DFT results

V6PdGa in Pm-3 (no spin) was studied in DFT-r2SCAN, where its shear modulus equals 84.2 GPa and its Young's modulus E equals 221 GPa.
Within DFT-r2SCAN, Rb2Li2SiO4 in P-1, #2 is found to have a fraction of the positive contribution to thermal expansion canceled by modes with negative Grüneisen parameters at 300 K (r2SCAN) of 0.00 % and a Young's modulus × (r2SCAN average linear CTE at 300 K)² of 31.0 J/(m³ K²).
ScTiGe4 in Amm2, #38 was studied in DFT-r2SCAN, where its cell volume per atom equals 17.2 Å^3/atom.
Within r²SCAN+rVV10, the (103) surface of La2O2Te in I4/mmm is found to have an ionization potential of 3.69 eV.
LuCuS2 in P3m1 was studied in r²SCANh, where its cell volume per atom equals 19.5 Å^3/atom. Experiment gives LuCuS2 (Pnma) a volume of 20.06 Å³/atom (diffraction).
Mg2ZrO4 in C2/m, #12 was studied in r²SCANh, where its formation enthalpy equals -3.23 eV atom⁻¹.
CuBe2GaTe4 in I-42m, #121 was studied in DFT-r2SCAN, where its cell volume per atom equals 24.9 Å^3/atom.
Mg4Te3Se in P-4m2, #115 was studied in DFT-HSE06, where its static k value equals 7.2.